CsSi (I4<sub>1</sub>/acd, No. 142), +1.5% (100) biaxial strain by PBEsol -> mean atomic volume 36.3 Å³/atom; vs measured: unstrained CsSi (P-43n): volume 38.53 Å³/atom (293 K, diffraction)
YAgO<sub>2</sub> (P6<sub>3</sub>/mmc, No. 194) by r2SCAN -> mean atomic volume 16.5 Å³/atom
Pd<sub>2</sub>CrNiO<sub>4</sub> (P2/m, No. 10) by SevenNet-0 (machine-learned potential) -> mean atomic volume 12.0 Å³/atom
ScP (Fm-3m, No. 225), 16 GPa by PET-OMat-S (machine-learned potential) -> mean atomic volume 16.4 Å³/atom; vs measured: ScP (Fm-3m) at ambient pressure: volume 18.74 Å³/atom (diffraction)
RuNiSi<sub>2</sub> (P4/mmm, No. 123) by PBE (remark: doubtful) -> Fermi-surface average of v<sub>F</sub> 4.676 10⁵ m/s
InGa<sub>3</sub>Al<sub>2</sub>N<sub>6</sub> (Pm, No. 6) by SevenNet-l3i5 (machine-learned potential) -> lowest zone-center optical phonon frequency (negative if imaginary) 99.37 cm^-1
W<sub>3</sub>Mo<sub>2</sub>C<sub>5</sub> (Cm, No. 8) by PBEsol -> mean atomic volume 10.3 Å³/atom
zinc blende CoN, ε_[111] = -2.4%, uniaxial by PBE -> mean atomic volume 9.5 Å³/atom
MgZn<sub>5</sub>O<sub>6</sub> (Cm, No. 8), -2.4% (001) biaxial strain by PBE -> direction-averaged hole mass m<sub>h</sub> (harmonic mean) 0.578 m0, elastic strain energy 9.812 meV/atom, average in-plane stress (tensile positive) -5.241 GPa
Pb<sub>3</sub>CdTaP<sub>4</sub> (P-43m, No. 215), 8 GPa by PBEsol -> lattice parameter a 6.053 Å, ρ 7.777 g/cm^3, avg. NN distance r<sub>NN</sub> 2.522 Å, average distance from the Cd site to its 10 nearest neighbors 2.990 Å
Hf<sub>3</sub>Al<sub>3</sub>C<sub>5</sub> (P6<sub>3</sub>/mmc, No. 194), +1% (0001) biaxial strain by r2SCAN -> density of states within about 0.4 eV of the Fermi energy 0.077 states/eV per atom
Cd2SSe (P-6m2), -1.2% biaxial strain in the (0001) plane by PBEsol+D3(BJ) -> elastic strain energy 2.384 meV/atom, average in-plane stress (tensile positive) -1.550 GPa